vdW-DF-C09 run on rhombohedral CoNi₃Ta₂ in R-3m finished: volume = 12 Å³ per atom
PBEsol run on HfMn3P2 in I4mm finished: volume = 13 Å³ per atom
LDA run on trigonal AsLaO₆Pt in P312 finished: volume = 13 Å³ per atom
r2SCAN+D3(BJ)-ATM run on trigonal Li₂N₂Ti in P-3m1, +2.4% uniaxial strain along [1-100] finished: volume = 9 Å³ per atom
r2SCANh+SOC run on rhombohedral Cd₄SnTe₅ in R3m finished: volume = 37 Å³ per atom
PET-OMAD-S (machine-learned potential) run on orthorhombic Cs₂PdTe₂ in Immm finished: volume = 37 Å³ per atom
r2SCAN+rVV10 run on tetragonal Cl₄CsF₂KMn in I-4m2 finished: volume = 25 Å³ per atom
MS-B86bl run on tetragonal Al₃CoNiRu in P4mm, -1% biaxial strain in the (001) plane finished: volume = 12 Å³ per atom
LDA run on tetragonal FIK in I4/mmm finished: volume = 25 Å³ per atom
LDA run on monoclinic PtSSe in C2/m finished: volume = 20 Å³ per atom
r²SCAN run on tetragonal As₄Hf₃ScTi₄ in I4mm finished: volume = 17 Å³ per atom
PET-OMAD-S (machine-learned potential) run on tetragonal O₄SnTi in I-4m2, 1 + 1 superlattice finished: volume = 13 Å³ per atom
PBEsol run on monoclinic GeNb₂O₈Sr in C2/m finished: volume = 15 Å³ per atom
r²SCAN run on IrRuGe4 in P4/mmm finished: volume = 17 Å³ per atom
PBEsol run on orthorhombic CoMo₃ in Immm, +1% uniaxial strain along [001] finished: volume = 14 Å³ per atom
HSEsol run on monoclinic Si₄TaTi₃ in Pm finished: volume = 14 Å³ per atom
HSE06 run on tetragonal Al₃AuPd₂ in P4/mmm finished: volume = 15 Å³ per atom
PET-OMAD-S (machine-learned potential) run on tetragonal PbPt₂SiTi₂ in P-4m2 finished: volume = 18 Å³ per atom
r2SCAN+D3(BJ) run on rhombohedral AlInO₆TiZn in R3 finished: volume = 10 Å³ per atom
LC-ωPBE run on rhombohedral zinc(II) selenide (ZnSe) in R3m, -2% biaxial strain in the (0001) plane finished: volume = 21 Å³ per atom [measured: unstrained ZnSe (F-43m): volume 22.55 Å³/atom (diffraction)]
rVV10 run on WMoSe3Te in P3m1 finished: volume = 23 Å³ per atom
r²SCAN run on Ta2Se5 in C2/c finished: volume = 25 Å³ per atom
BEEF-vdW run on orthorhombic Ag₂CuIn in Pmmm finished: volume = 18 Å³ per atom
spline MEAM (force field) run on hexagonal close-packed titanium finished: volume = 17 Å³ per atom [measured: volume 17.64 Å³/atom (diffraction)]